DFT-PBEsol gives NaIrF6 (sodium iridium fluoride) [R-3m] a reflectance at 589 nm of 11.82 %, an index of refraction at 589 nm of 2.048, an imaginary part of the refractive index at 589 nm of 0.006, an index of refraction at 193 nm of 2.328 and an imaginary part of the refractive index at 193 nm of 0.541.
r2SCAN+D3(BJ) gives Bi2Te3-type In2Te3 (at 0.5 GPa) a cell volume per atom of 30.4 Å³/atom. As measured, In2Te3 (F-43m) at ambient pressure has a volume of 35.18 Å³/atom (diffraction).